## hexagonal WCo (P-6m2), (11-20) face, film thickness 8.1 Å
r²SCAN results
net magnetic moment: 0.60 μB/atom

## monoclinic BaSrHfZrO6 (Cm)
LDA results
volume: 13.7 Å³/atom

## monoclinic AgP2 (silver diphosphide) (P21/c), (001) face, film thickness 3.6 Å
PET-OMAD-S (machine-learned potential) results
surface energy: 0.82 J/m2

## NiAs-type chromium antimonide (P63/mmc), (11-20) face, film thickness 7.9 Å
PBEsol results
mean distance to the nearest neighbour: 2.651 Å
distance between the film's outermost nuclei: 6.109 Å
shortest distance between two atoms: 2.647 Å

## orthorhombic PtSi (Pnma), Ge substituting for Si, 6.25% Ge
PBEsol results
lattice constant a: 5.573 Å
lattice constant b: 3.628 Å
lattice constant c: 5.922 Å
mean distance from the doped site to its 8 nearest neighbours: 2.653 Å
change in volume per atom: 0.520 %

## ilmenite-type LiNbO3 (R-3), (0001) surface, 14.2 Å film
PBE results
remark: doubtful: it includes the strain energy of another functional's geometry
surface energy: 0.32 J/m2

## cubic Ge3As4 (I-43d), Ce on the Ge site, 1 of 12 replaced
r²SCAN results
mean distance from the doped site to its 4 nearest neighbours: 2.884 Å
change in volume per atom: 2.080 %

## AlB2-type TaB2 (P6/mmm), (11-20) surface, 6.2 Å film
PBEsol results
work function: 4.88 eV
experiment: TaB2 (P6/mmm): work function 4.09 eV (298 K)

## rock-salt barium selenide (Fm-3m), (001) face, film thickness 6.6 Å
HSE06@PBE results
electron affinity: 1.81 eV
experiment: BaSe (cubic, Fm-3m): electron affinity 0.95 eV (298 K)

## CoCu3 (Pm-3m), (111) surface, 4.1 Å film
SevenNet-0 (machine-learned potential) results
surface energy: 1.46 J/m2

## rhombohedral In2AsSb (R3m), (11-20) face, film thickness 11.2 Å
HSE06+D3(BJ)-ATM results
calculated band gap: 1.14 eV
experiment: InAs0.50Sb0.50 (alloy, zinc blende, F-43m): band gap 0.11 eV (film, 5 K, magneto-infrared transmission)

## rock-salt CaO (Fm-3m), (110) surface, 6.8 Å film
MACE-MPA-0 (machine-learned potential) results
surface energy: 1.41 J/m2
experiment: CaO (Fm-3m): mean surface energy 1.31 J/m² (heat of solution)

## trigonal TaMoSe3Te (P3m1), N on the Se site (site 1 of 3), 1 of 12 replaced
rev-vdW-DF2 results
density of states within about 0.4 eV of the Fermi level: 0.372 states/eV per atom

## monoclinic RuNiGe2 (P21), (100) face, film thickness 14.3 Å
PBE results
work function: 4.40 eV

## Heusler Co2FeGe (Fm-3m), (110) face, film thickness 8.0 Å
PBEsol results
net magnetic moment: 1.27 μB/atom

## trigonal ZrSSe (P3m1), neutral S-on-Se antisite (site 1 of 3), 36-atom supercell
r²SCAN+rVV10 results
calculated widest gap near the Fermi level: 0.658 eV
calculated gap between filled and empty levels: 0.658 eV
experiment: undoped ZrSSe (alloy, P-3m1): band gap 1.32 eV (optical absorption)

## rhombohedral B13C2, neutral B vacancy (next to 2 C), 30-atom supercell
PBE results
density of states within about 0.4 eV of the Fermi level: 0.138 states/eV per atom

## InGaAs2 (P3m1)
PBE+D3 results
remark: doubtful: it includes the strain energy of another functional's geometry
formation energy: -0.27 eV/atom

## trigonal PbSi2 (P3m1), (11-20) face, film thickness 4.2 Å
PBE results
calculated band gap: 0.58 eV

## monoclinic BaSrIn2O5 (Cc), Y on the Ba site, 1 of 4 replaced
PBE results
remark: doubtful
substitution energy: -0.91 eV

## monoclinic MgZnSi2O6 (C2/c)
MACE-MPA-0 (machine-learned potential) results
volume: 11.5 Å³/atom

## MoSeTe (P-3m1), sheet, 2 layers
PBE+D3(BJ) results
mean distance to the nearest neighbour: 2.598 Å
height between the outermost atoms: 9.996 Å
mean spacing of the layers: 6.416 Å

## orthorhombic Cd2MnS3 (Imm2), (010) face, film thickness 6.0 Å
PBEsol results
ionization energy: 4.87 eV

## brucite-type H2FeO2, freestanding sheet, 1 ML
LDA+U results
remark: doubtful: the run may have ended in a false, metastable or unconverged electronic or spin state
net magnetic moment: 0.81 μB/atom